1. magnetite (Fe₃O₄) [Fd3̄m, no. 227]: GGA-PBEsol (remark: doubtful) atomic volume 9 Å³/atom; vs lab value: volume = 10.57 Å³/atom (diffraction)